* CaSn2Te3 (Immm): DFT-HSE06 calculated min. direct gap 0.908 eV
* PtSn2 (Pnnm): DFT-r2SCAN density of states within about 0.2 eV of the Fermi energy 0.478 states/eV per atom
* wurtzite indium phosphide (P6_3mc), +1.5% uniaxial strain along [1-100]: PBEsol on HSE06 bands+SOC mean mobility of electrons over crystal directions at 300 K 3662 cm²/(V s), electron mobility along the stress direction at 300 K 3520 cm²/(V s), average μ_e perpendicular to the stress direction at T = 300 K 3733 cm²/(V s), one-third of the trace of the hole mobility tensor at 300 K 214.5 cm²/(V s), hole mobility along the stress direction at 300 K 103.3 cm²/(V s), 300 K mobility of holes averaged over directions perpendicular to the stress 270.1 cm²/(V s); vs lab value: unstrained InP (F-43m): hole mobility = 150 cm²/(V s) (295 K); unstrained InP (phase not stated): electron mobility = 4600 cm²/(V s) (300 K, drift mobility, purest material available)
* ordered Cd0.5Hg0.25Mg0.25Te (Pmm2): MACE-MPA-0 (machine-learned potential) heat of formation -0.51 eV/atom
* Ru3Zn (P-6m2), +1% biaxial strain in the (10-10) plane: DFT-r2SCAN cell volume per atom 13.8 A^3/atom
* Ca4As2ClI (R-3m): PBEsol+D3(BJ) effective mass of electrons 0.39 mₑ
* Ca3F2Sn (Cmcm), +1.6% biaxial strain in the (001) plane, other dimensions held: PBE0+SOC calculated band gap 2.03 eV
* Fr2K2OBrCl (I4mm): DFT-PBEsol (remark: doubtful) ε(0) 9.0
* Li7O2I3 (I4/mmm): DFT-HSE06 calculated min. direct gap 5.598 eV
* Al2STe2 (Imm2), on the lattice of Ga2STe2: DFT-r2SCAN calculated band gap 2.79 eV
* Mo3Nb2Ta4 (P-3m1): PET-OMAD-S (machine-learned potential) cell volume per atom 16.7 A^3/atom
* Cu4NiRu (P4/mmm): DFT-r2SCAN cell volume per atom 11.7 A^3/atom
* Ge3PO4F3 (P1): DFT-PBEsol mass density 3.358 g/cm^3, average nearest-neighbor distance 1.734 Å
* GaAl4P5 (I-4): DFT-PBEsol hole effective mass (harmonic mean over directions) 0.318 mₑ, G_H 46.91 GPa, VRH Young's modulus 119.2 GPa, elastic stiffness coefficient c11 139.5 GPa, elastic stiffness coefficient c12 54.92 GPa
* diyttrium carbide (Y2C) (P-3m1): DFT-r2SCAN heat of formation -0.44 eV/atom
* Ba2IrNiO6 (I4/mmm), on the lattice of Sr2IrNiO6: DFT-HSE06 maximum atom-resolved spin moment 1.786 μ_B
* AuK2LiS2 (C2/m): DFT-r2SCAN hole effective mass (harmonic mean over directions) 1.500 mₑ
* ordered Sc0.6In0.2Al0.2N (Imm2): r2SCAN+SOC hole effective mass (harmonic mean over directions) 0.480 mₑ
* Cr3TiW2 (Amm2): DFT-PBEsol heat of formation 0.01 eV/atom
* AlCTiW (P-3m1): optB88-vdW density of states within about 0.2 eV of the Fermi energy 0.358 states/eV per atom
* CdO (Fm-3m), -0.75% biaxial strain in the (110) plane: PET-OMAD-S (machine-learned potential) (remark: without LO-TO splitting) ω_max(Γ) 282 cm^-1; vs lab value: unstrained CdO (rocksalt, Fm-3m): highest zone-centre phonon = 262 cm⁻¹ (infrared measurements)
* Ni2In3 (P-3m1): DFT-PBEsol ρ_0λ along c 18.52 10⁻¹⁶ Ω m²
* CsCuS (P6_3/mmc): WC heat of formation -0.78 eV/atom
* Ba6Ca2SrZn3 (Cmm2): DFT-PBEsol (remark: doubtful: it relaxed to a cell whose proportions differ from the given one's by over 8%) density of states within about 0.4 eV of the Fermi energy 1.171 states/eV per atom, G_H 10.65 GPa, VRH Young's modulus 25.80 GPa, maximum zone-centre phonon frequency ω_max of the modelled cell 142.2 cm^-1, energy relative to the composition-weighted average of Ba2SrZn and Ba2CaZn in their P4mm forms 1.537 meV per atom, ν (Hill average) 0.211